[BLYP] ordered In2.5Ga0.5N2As [P31m]: formation energy = 0.04 eV per atom
[DFT-PBE] Mn4CdO8 [C2/m]: density = 4.686 g/cm³, mean distance to the nearest neighbour = 1.962 Å, lattice constant a = 10.01 Å, lattice constant b = 5.856 Å, lattice constant c = 6.482 Å, β of the conventional cell = 120.8 °
[DFT-PBEsol] SnCuO2, sheet (remark: doubtful): work function = 5.24 eV
[EAM (force field)] TaMoCo6 [P4/mmm], 7.5 GPa: volume = 11.8 Å³ per atom
[DFT-PBE] TaNb2Ru9 [P4/mmm], uniaxial strain ε = -2.4% along [110]: volume = 14.6 Å³ per atom
[DFT-PBEsol] 2H-Ge, uniaxial strain ε = -1% along [11-20]: lattice constant a = 4.004 Å, lattice constant c = 6.616 Å, density = 5.285 g/cm³, mean distance to the nearest neighbour = 2.449 Å, shortest distance from Ge to its first shell of neighbours = 2.449 Å, longest distance from Ge to its first shell of neighbours = 2.472 Å [expt.: Ge (P63/mmc): a = 3.986, c = 6.577 Å (nanostructure, synchrotron X-ray diffraction); unstrained Ge (fcc, Fd-3m): density = 5.32 g/cm³ (293 K)]
[revTPSS] Ge3As4 [P-43m]: bulk modulus = 53 GPa
[DFT-PBEsol] Sr2SnTiO6 [Fm-3m], at 5 GPa: calculated smallest direct gap = 3.283 eV
[DFT (LDA)] gamma-MoC: density of states within about 0.2 eV of the Fermi level = 0.211 states/eV per atom, mean Fermi velocity = 5.794 10⁵ m/s
[DFT-PBEsol] WTeMoO9 [Amm2]: calculated smallest direct gap = 1.231 eV
[PET-MAD-S 1.6 (machine-learned potential)] Ga3Sc2Sb5 [Imm2]: formation energy = -0.31 eV per atom
[DFT-PBE] MgCo6Ge3Si3 [P-6m2], 3 GPa: lattice constant a = 4.970 Å, lattice constant c = 7.518 Å, density = 7.023 g/cm³, mean distance to the nearest neighbour = 2.373 Å
[DFT-PBEsol] Pb2WO5 [Pnma]: calculated smallest direct gap = 1.730 eV [expt.: Pb2WO5 (C2/c): band gap = 3.4 eV (powder, UV/Vis reflectance edge)]
[RPBE+D3] wurtzite CdS: volume = 25.6 Å³ per atom [expt.: volume = 25.12 Å³/atom (diffraction)]
[PET-OMat-S (machine-learned potential)] ZrNiSi2 [Pmn21]: volume = 14.5 Å³ per atom
[MACE-MPA-0 (machine-learned potential)] ordered CsIn0.5Ga0.5Se2 [I-42m]: bulk modulus = 20 GPa
[PET-MAD-S 1.6+D3(BJ) (machine-learned potential)] Ba2PbSnF8 [P4mm]: elastic constant C44 = 19.16 GPa, Poisson's ratio (Hill average) = 0.282
[DFT-PBEsol] ordered Ba0.5Sr0.5CrO3 [Fm-3m], +3% biaxial strain in (001), no Poisson relaxation: net magnetic moment = 0.00 μB per atom
[vdW-DF2] 1T-TiTe2 [P-3m1]: volume = 31.3 Å³ per atom [expt.: volume = 26.76 Å³/atom (diffraction)]
[PBE+D3(BJ)] ordered PtSe1.5Te0.5 [P-3m1]: calculated band gap = 0.00 eV
[PBE+U] NaGdTiO4 [Pbcm]: formation energy = -3.35 eV per atom
[WC] BaMg2P2 [P-3m1], +2.25% biaxial strain in (0001), no Poisson relaxation: mean electron effective mass = 0.38 electron masses
[EAM (force field)] Ti2WAl5 [Pmm2], +2% biaxial strain in (001), no Poisson relaxation: energy relative to the unstrained cell = 5.261 meV/atom, mean in-plane stress, positive in tension = 2.260 GPa
[SevenNet-l3i5 (machine-learned potential)] TiGe2O6 [C2], biaxially strained by -3% in the (010) plane: energy relative to the unstrained cell = 5.137 meV/atom, mean in-plane stress, positive in tension = -1.691 GPa
[GLLB-SC] anatase TiO2 [I41/amd], -0.5% biaxial strain in the (110) plane: calculated smallest direct gap = 4.559 eV [expt.: unstrained TiO2 (anatase, I41/amd): smallest direct gap = 3.5 eV]
[DFT-PBE] CuCo6Ni5 [P3m1]: net magnetic moment = 1.06 μB per atom
[DFT-PBEsol] ordered LiTa0.5Nb0.5O3 [C2], uniaxial strain ε = +2% along [010]: longest distance from Nb to its first shell of neighbours = 2.052 Å, mean transverse strain = -0.170 %
[MACE-MPA-0 (machine-learned potential)] ordered AgCl0.5I0.5 [R-3m] (remark: without LO-TO splitting): highest zone-center phonon frequency = 143 cm⁻¹
[DFT-PBEsol] Sc3Ga3WO12 [R3]: formation energy = -2.63 eV per atom
[DFT (LDA)] Fe4Ni [Fmmm]: formation energy = 0.03 eV per atom
[rSCAN] AlNbO4 [P-4m2]: calculated band gap = 2.60 eV
[DFT (LDA)] 1T-HfS2 [P-3m1]: volume = 20.6 Å³ per atom